First-principles data

Task: estimate the RPBE result for the InGa2As3(100) surface (I-4m2) (10.4 Å thick).
Answer: EA 3.77 eV

Task: estimate the PBEsol result for the (010) surface of Si2CGe (Cm) (6.8 Å film).
Answer: EA 4.72 eV

Q: What does PBEsol give for a (100) film of TiO2 (about 9 Å thick, with S for the outermost O)?
A: The EA is 6.13 eV.

Experimentally, GeSe (Pnma) has an electron affinity of 4.27 eV (ionisation energy less the band gap).
Q: What does rev-vdW-DF2 give for a sheet of alpha-GeSe (Pnma) (1 layer)?
A: The EA is 3.54 eV.

Q: What does PBEsol give for a (11-20)-oriented surface of lithium metaantimonate (LiSbO3) (R-3) (7.8 Å thick)?
A: The EA is 5.19 eV.

Task: estimate the rev-vdW-DF2 result for a 2D slab of PbSiAsSb (R3m) (layer count 1) (remark: doubtful).
Answer: EA 4.43 eV

Q: What does LDA+U give for the rutile-type vanadium difluoride(001) surface (8.2 Å thick)?
A: The EA is 2.45 eV.

Q: What does PBE+D3(BJ) give for a 2D slab of ordered SnS1.25Se0.75 (P3m1) (layer count 1) (remark: doubtful)?
A: The EA is 5.13 eV.